Calculated properties

ordered SnHf$_{0.5}$Ti$_{0.5}$O$_3$ in Amm2
functional: hybrid DFT (HSE06)
calculated minimum direct energy gap: 3.019 eV

ZrNb$_2$V$_3$N$_6$ in P3m1, ε_[0001] = +2%, uniaxial
functional: RPBE
N(E) within ~0.4 eV of E$_F$: 0.413 states/eV per atom
strain energy per atom: 6.429 meV/atom
uniaxial normal stress (compression negative): 10.35 GPa

ordered HgS$_{0.5}$Se$_{0.5}$ in R$\bar{3}$m
functional: DFT (LDA)
formation energy from the elements: -0.13 eV per atom

ZnPbO$_2$ in P4mm
functional: rev-vdW-DF2
unit cell dimension a: 4.009 Å
unit cell dimension c: 4.073 Å
calculated density: 7.726 g/cm³
average distance from each atom to its closest neighbor: 2.118 Å

ordered In$_{0.25}$Al$_{0.75}$Sb in R3m
functional: DFT (r2SCAN)
remark: without LO-TO splitting
highest-frequency Γ mode without LO–TO splitting: 326 1/cm

stannite Cu$_2$CdSnS$_4$
functional: DFT (r2SCAN)
V/N: 21.2 Å³ per atom

LaF$_3$ in Pnma
functional: r2SCAN+D3(BJ)
calculated band gap E$_g$: 7.28 eV
observed: LaF3 (P-3c1): band gap = 9.7 eV

GeSb$_2$S$_4$ in R$\bar{3}$m
functional: rVV10
N(E) within ~0.2 eV of E$_F$: 0.429 states/eV per atom

alpha-Sn
functional: DFT (r2SCAN)
unit cell dimension a: 6.568 Å
calculated density: 5.565 g/cm³
average distance from each atom to its closest neighbor: 2.844 Å
shortest Sn–neighbor distance in the first coordination shell: 2.844 Å
longest Sn–neighbour distance in the first coordination sphere: 2.844 Å
observed: a = 6.491 Å (α, diamond, 298 K), density = 5.75 g/cm³ (grey, diamond, 298 K)

B2 RuAl in Pm-3m
functional: rVV10
V/N: 13.8 Å³ per atom
observed: volume = 13.39 Å³/atom (diffraction)

Hf$_3$S$_4$Se$_2$, isolated sheet, +1% in-plane uniaxial strain perpendicular to the shortest lattice vector
functional: SevenNet-0 (machine-learned potential)
strain energy per atom: 0.685 meV/atom
uniaxial membrane stress (negative in compression): 0.560 N/m

In$_2$SbBr, isolated sheet, keeping the In$_2$SbCl lattice
functional: RPBE
remark: doubtful
directionally averaged hole effective mass (harmonic mean): 0.789 m_e

YGa5N6 in P-3m1
functional: DFT (r2SCAN)
calculated density: 7.023 g/cm³
average distance from each atom to its closest neighbor: 2.159 Å
unit cell dimension a: 3.086 Å
unit cell dimension c: 14.95 Å
avg. NN distance at the Ga site (6 neighbors): 2.149 Å

Li2AgBi in F-43m
functional: DFT-PBEsol
N(E) within ~0.2 eV of E$_F$: 0.068 states/eV per atom

alpha-Ga2O3 in R-3c, +2.4% uniaxial strain along [11-20]
functional: DFT-PBEsol
mean lateral strain ε$_{lat}$: -0.682 %

YAgGe in P$\bar{6}$2m
functional: TPSS
calculated band gap E$_g$: 0.00 eV